Simulation summary

We ran DFT (r2SCAN) on NiB in #141 and found that its V/N is 7.9 Å³/atom. When NiB (Cmcm) is measured, the volume is 8.02 Å³/atom (diffraction).

When Lu2Rh14In3 in #166 is calculated with DFT (r2SCAN), the V/N is 16.5 Å³/atom.

When InIr3S6 in #3 is calculated with DFT (r2SCAN), the V/N is 17.1 Å³/atom.

We ran DFT (PBE) on B2 TiRu in Pm-3m and found that its V/N is 14.6 Å³/atom. Measurements on it find a volume of 14.47 Å³/atom (diffraction).

We ran r2SCAN+rVV10 on HfNF in R-3m and found that its V/N is 11.4 Å³/atom.

When LuNi4PbB in #216 is calculated with DFT (r2SCAN), the V/N is 14.8 Å³/atom.

We ran DFT (r2SCAN) on BeP2 in I41/amd and found that its V/N is 15.7 Å³/atom.

When BiIrTe in #198 is calculated with r2SCAN+rVV10, the V/N is 23.3 Å³/atom.

We ran DFT (r2SCAN) on Gd2MnAu2 in #71 and found that its V/N is 23.1 Å³/atom.

We ran hybrid DFT (HSE06) on Mn7SiO12 in #137 and found that its V/N is 10.4 Å³/atom. As measured, Mn7SiO12 (I41/acd) has a volume of 10.19 Å³/atom (diffraction).

We ran r2SCAN+rVV10 on PbTeS3 in Pnma and found that its V/N is 24.6 Å³/atom.

When Sr2SI2 in P-3m1 is calculated with DFT (r2SCAN), the V/N is 38.5 Å³/atom.

When V2IrN in P-6m2 is calculated with DFT (r2SCAN), the V/N is 11.2 Å³/atom.

When Pd2SeSCl2 in Cm is calculated with r2SCAN+rVV10, the V/N is 21.7 Å³/atom.

When Sr3LuNiO6 in #167 is calculated with DFT (r2SCAN), the V/N is 13.7 Å³/atom.

When Cs2TiBr6 in Fm-3m is calculated with r2SCAN+rVV10, the V/N is 33.3 Å³/atom.